Calculated properties

According to SevenNet-l3i5 (machine-learned potential), CuScO2 (copper scandium oxide) (space group R3m, no. 160) (at the lattice parameters of CuGaO2) has a softest optical mode frequency at q = 0 (negative if unstable) of 86.49 1/cm.

According to DFT-HSE06, Sn2Hf2S7Se (space group Cm, no. 8) (+2% axial strain in the [001] direction) has a computed lowest direct band-gap energy E_dir of 0.862 eV.

At the GLLB-SC level, cubic cesium antimonide (space group Fm-3m, no. 225) (+2.4% [110] uniaxial strain, lateral dimensions fixed) (remark: doubtful) shows a harmonic average of the effective mass of holes over crystal directions of 1.013 m₀.

According to DFT (LDA), 1T-tantalum disulfide (-1% axial strain in the [1-100] direction) (remark: without LO-TO splitting) has a top zone-centre optical mode of 385 1/cm. In experiments on unstrained TaS2 (2H, P63/mmc), the highest zone-centre phonon is 400 cm⁻¹ (Raman spectroscopy).

According to PET-OMAD-S (machine-learned potential), Sn3PtS8 (space group R-3m) (+1.6% biaxial strain in the (0001) plane, other dimensions held) has a softest optical mode frequency at q = 0 (negative if unstable) of 59.28 1/cm.

According to DFT-PBEsol, NbTaC (space group P3m1, no. 156) has a lattice parameter along the a axis of 3.101 Å, a unit-cell edge length c of 4.934 Å, a density ρ of 11.55 g/cm³ and a ⟨dNN⟩ of 2.177 Å.

At the vdW-DF level, RhCo (space group P-6m2) (+1.2% biaxial strain in the (10-10) plane) shows a N(E) within ~0.2 eV of EF of 1.121 states/eV per atom, a Fermi-surface average of vF of 3.590 10⁵ m/s, a spin polarization near the Fermi level of -37.47 %, a largest on-site spin moment of 1.939 Bohr magnetons, an E_strained − E_unstrained of 4.230 meV per atom and a ⟨σ∥⟩ (tension positive) of 4.089 GPa.

At the PET-OMat-S (machine-learned potential) level, Ge7C (space group P3m1, no. 156) (remark: without LO-TO splitting) shows a top zone-centre optical mode of 575 1/cm.

At the GFN1-xTB (tight binding) level, AlTi4N3 (space group P63/mmc, no. 194) ((0001) biaxial strain, ε = +2%) shows a V/N of 10.5 Å³/atom. Measurements on unstrained AlTi4N3 (P63/mmc) find a volume of 11.33 Å³/atom (diffraction).

At the r²SCAN+D4 level, ZnCdCu2O4 (space group Pm, no. 6) shows a N(E) within ~0.2 eV of EF of 0.766 states/eV per atom.

According to DFT-r2SCAN, Nb2O5 (space group Pbam) (+1% uniaxial strain along [010], other dimensions held) (remark: doubtful: two programs disagree under PBEsol) has an electron band mass of 1.03 m₀. In the lab, Nb2O5 (α) shows an electron mass of 4 m_e (oxygen-deficient, n-type, Seebeck effect).

According to DFT-PBEsol, ZrHfCa2O6 (space group Fm-3m, no. 225) has a formation enthalpy of -3.22 eV per atom.

According to MS2, Ta2Mo3Co3 (space group Amm2) (at 10 GPa) has a N(E) within ~0.2 eV of EF of 1.123 states/eV per atom.

According to DFT-PBE, NbTaSe5 (space group Cm, no. 8) (+3% axial strain in the [001] direction) has a maximum first-shell bond length around tantalum of 2.578 Å and an average lateral strain of -0.019 %.

At the DFT (LDA) level, Sn2SrCaZr4O12 (space group I4/mmm) shows a formation enthalpy of -3.10 eV per atom.

According to DFT-PBE, ZnCd2CaO4 (space group Pm, no. 6) ([010], [001] shear strain component = +3.6%) has a computed electronic band gap of 0.68 eV.

According to DFT-PBEsol, SbGaS2Te (space group Imm2, no. 44) has a formation enthalpy of -0.16 eV per atom.

According to EAM (force field), CuCo (space group P-3m1, no. 164) has a V/N of 11.5 Å³/atom.

At the DFT (LDA) level, a 2D form of Sn2GeSe6 shows a conduction band minimum below the vacuum level of 5.52 eV.

At the WC level, SnO2 (tin dioxide) (space group P3221, no. 154) shows a computed electronic band gap of 1.73 eV. As measured, SnO2 (phase not stated) has a band gap of 3.5 eV (approximate value, undoped n-type).

At the r²SCAN+D3(BJ) level, LiPSe2 (space group C2/m) shows a modulus of rigidity (Hill average) of 16.69 GPa, a polycrystalline Young's modulus (Hill) of 40.78 GPa, an E − E(Cc) of 30.03 meV per atom, a Hill-averaged Poisson ratio of 0.222, a polycrystalline longitudinal elastic wave velocity vl of 3.458 km/s and a polycrystalline transverse sound velocity of 2.068 km/s.

At the DFT-r2SCAN level, a 2D form of InS (indium monosulfide) (at the lattice parameters of InSe) shows a conduction band minimum below the vacuum level of 4.85 eV.

According to DFT-PBE, cubic zirconium carbide (remark: without LO-TO splitting) has a top zone-centre optical mode of 419 1/cm. In the lab, it shows a zone-centre TO phonon of 13 THz (zone-centre optical mode, TO and LO not distinguished).

According to DFT-PBEsol, double perovskite ZrLa2MgO6 (+0.75% axial strain in the [100] direction) (remark: doubtful) has an electron band mass of 1.45 m₀.

According to HSE06@PBE, rutile GeO2 (space group P42/mnm) (at 4 GPa) has a computed lowest direct band-gap energy E_dir of 3.981 eV. Experimentally, GeO2 (rutile, P42/mnm) at ambient pressure has a band gap of 4.68 eV (10 K, optical absorption).

According to HSE06@PBE, ZrHfGe2O8 (space group I-4, no. 82) ((001) biaxial strain, ε = -2.25%) has a computed electronic band gap of 6.04 eV.

At the DFT-r2SCAN level, FeHgLiF6 (space group P-31c, no. 163) shows a magnetization M of 0.00 μB/atom.

At the DFT-PBEsol level, RuHfSr2O6 (space group P4/mmm, no. 123) shows a N(E) within ~0.2 eV of EF of 0.440 states/eV per atom.

At the DFT-PBEsol level, Nb7HfN8 (space group P2/m, no. 10) shows an average of the 6 shortest interatomic distances from the Hf site of 2.189 Å.

At the WC level, Zn3Hg3S5Se (space group P3m1, no. 156) ((0001) biaxial strain, ε = -1%) shows a V/N of 23.0 Å³/atom.

According to PET-OMat-S (machine-learned potential), Pb2Mg2Ba (space group P4/nmm, no. 129) has a V/N of 31.4 Å³/atom. In experiments on it, the volume is 30.27 Å³/atom (diffraction).

At the PBE+U level, MnNi2SeO6 (space group R3) shows a formation enthalpy of -1.33 eV per atom.